crystal; symmetry; system; theory; remark; result; experimental value
Cs2CaCd2Te4; C2/m; -; DFT (r2SCAN); -; volume 39.0 Å³ per atom; -
L10 CoPt; P4/mmm, no. 123; -; DFT (LDA); -; volume 12.6 Å³ per atom; volume = 13.34 Å³/atom (diffraction)
W2MoSe4Te2; P3m1; +1.5% biaxial strain in the (0001) plane, other dimensions held; HSE06+D3; doubtful; hole mass (harmonic mean over directions) 0.939 m_e; -
InLuGe2O7; C2/m, no. 12; -; DFT (PBEsol); -; mean distance from the Lu site to its 6 nearest neighbours 2.225 Å; -
TaIrCoCu; F-43m, no. 216; -; hybrid DFT (HSE06); -; calculated band gap 0.00 eV; -
CoIrPt4Al8; C2/m, no. 12; -; DFT (PBEsol); -; volume 14.8 Å³ per atom; -
Mo2O2ICl7; P1, no. 1; pressurized to 0.5 GPa; r2SCAN+rVV10; -; "longest distance from Cl to its first shell of neighbours 2.308 Å; change in volume -3.087 %"; -
Co4Pd3Ni3; P3m1, no. 156; uniaxial strain ∥ [11-20]: +2%; HISS; -; "density of states within about 0.2 eV of the Fermi level 0.284 states/eV per atom; spin polarisation near the Fermi level -26.01 %; largest spin moment on one atom 2.421 μB"; -
Kr; Im-3m, no. 229; -; GLLB-SC; -; mean electron effective mass 0.57 electron masses; Kr (solid, Fm-3m): electron mass = 0.5 m_e (from Wannier series of methyl iodide impurity, impurity absorption spectra)
CoNi4; I4/mmm, no. 139; -; DFT (PBEsol); -; volume 10.4 Å³ per atom; -
NiGe4; P3_121, no. 152; +1% equibiaxial strain in (0001); DFT (PBEsol); -; volume 16.6 Å³ per atom; -
PbMg2SeTe2; P3m1; at 2 GPa; DFT (r2SCAN); -; calculated smallest direct gap 1.283 eV; -
Fe4C3O; R-3m, no. 166; -; DFT (r2SCAN); -; "density of states within about 0.2 eV of the Fermi level 0.626 states/eV per atom; spin polarisation near the Fermi level -59.07 %; largest spin moment on one atom 1.925 μB"; -
Ag2CrGaO4; C2/m, no. 12; -; vdW-DF2; -; "hole mass (harmonic mean over directions) 3.791 m_e; largest spin moment on one atom 2.674 μB"; -
Al7P6Sb; Cm, no. 8; uniaxial strain ∥ [010]: +0.75%; DFT (r2SCAN); -; volume 21.7 Å³ per atom; -
Hf3S5Se; Cm, no. 8; [010], [100] shear strain component = +0.75%; rev-vdW-DF2; doubtful; mean electron effective mass 0.54 electron masses; -
BiFeO3; P4mm; +1.2% uniaxial strain along [110]; hybrid DFT (HSE06); -; largest spin moment on one atom 4.085 μB; BiFeO3 (R3c): ordered moment = 3.9 μB (for Fe, give or take 0.2, including the spin that spreads onto neighbouring oxygen, at 5 K, by inelastic neutron scattering, on a single crystal)
EuCuSF; P4/nmm, no. 129; -; DFT (PBEsol); -; net magnetic moment 1.75 μB per atom; -
CsHgTlCl6; P312; +3% uniaxial strain along [11-20]; DFT (PBEsol); doubtful; hole mass (harmonic mean over directions) 8.191 m_e; -
Mo3Ru3AgAl; Pmm2, no. 25; -; r2SCAN+rVV10; -; density of states within about 0.2 eV of the Fermi level 0.896 states/eV per atom; -
Li3VO4; I4/mmm, no. 139; -; M11; -; calculated band gap 6.70 eV; Li3VO4 (Pmn21): optical gap = 3.87 eV (single crystal, UV-visible transmission edge)
Hf2TiSe6; C2/m; -1% uniaxial strain along [010]; HSE06+D3; -; volume 24.3 Å³ per atom; -
SrNi2SiGe; I4mm, no. 107; -; DFT (r2SCAN); -; density of states within about 0.2 eV of the Fermi level 0.563 states/eV per atom; -
CdHgGe2P3As; P1, no. 1; -; PET-OMat-S (machine-learned potential); -; lowest optical phonon at the zone centre (negative if imaginary) 41.42 cm⁻¹; -